B2 Fe1 O4 (C2, no. 5) by r²SCAN+U => largest atom-resolved magnetic moment 3.38 μ_B, spontaneous magnetization 0.00 T, lowest energy among non-FM spin configurations, referenced to FM -4 meV per magnetic atom
Co1 Cu1 K3 O4 (P-1, no. 2) by DFT-r2SCAN => largest atom-resolved magnetic moment 2.88 μ_B, spontaneous magnetization 0.00 T, lowest energy among non-FM spin configurations, referenced to FM -18 meV per magnetic atom
EuBiSb (Cmcm) by r²SCAN+rVV10 => largest atom-resolved magnetic moment 6.84 μ_B, spontaneous magnetization 0.00 T, Fermi-level spin polarization magnitude 0.0 %, lowest energy among non-FM spin configurations, referenced to FM -6 meV per magnetic atom
Ni3 O6 Pb1 (C2/m, no. 12) by r²SCAN+rVV10 => largest atom-resolved magnetic moment 1.57 μ_B, spontaneous magnetization 0.00 T, lowest energy among non-FM spin configurations, referenced to FM -12 meV per magnetic atom
Mn1 O5 P1 Ti1 (C2/c, no. 15) by DFT-r2SCAN => largest atom-resolved magnetic moment 4.13 μ_B, spontaneous magnetization 0.00 T, lowest energy among non-FM spin configurations, referenced to FM -4 meV per magnetic atom
SrYCo2O6 (Cm) by DFT-r2SCAN => largest atom-resolved magnetic moment 2.68 μ_B, spontaneous magnetization 0.54 T, lowest energy among non-FM spin configurations, referenced to FM 5 meV per magnetic atom
C14 Laves phase NbFe2 by DFT-r2SCAN => largest atom-resolved magnetic moment 2.61 μ_B, spontaneous magnetization 1.26 T, Fermi-level spin polarization magnitude 44 %, lowest energy among non-FM spin configurations, referenced to FM 25 meV per magnetic atom
Ni1 Os1 S4 (P2_1/c, no. 14) by DFT-r2SCAN => largest atom-resolved magnetic moment 1.22 μ_B, spontaneous magnetization 0.00 T, lowest energy among non-FM spin configurations, referenced to FM -84 meV per magnetic atom
F2 Mn1 (Fd-3m, no. 227) by DFT-PBE => largest atom-resolved magnetic moment 3.94 μ_B, spontaneous magnetization 0.00 T, lowest energy among non-FM spin configurations, referenced to FM -85 meV per magnetic atom [experimental value: F2 Mn1 (rutile, P42/mnm): ordered moment = 5 μB (for Mn)]
LaMnPO (P4/nmm) by DFT-r2SCAN => largest atom-resolved magnetic moment 3.72 μ_B, spontaneous magnetization 0.00 T, lowest energy among non-FM spin configurations, referenced to FM -534 meV per magnetic atom [experimental value: ordered moment = 3.2 μB (ZrCuSiAs type, for Mn)]
Br5 K2 Pd1 (P4/mmm, no. 123) by HSEsol => largest atom-resolved magnetic moment 0.35 μ_B, spontaneous magnetization 0.00 T
H2 Mn1 O7 P2 (C2/c, no. 15) by r²SCAN+U => largest atom-resolved magnetic moment 4.21 μ_B, spontaneous magnetization 0.00 T, lowest energy among non-FM spin configurations, referenced to FM -1 meV per magnetic atom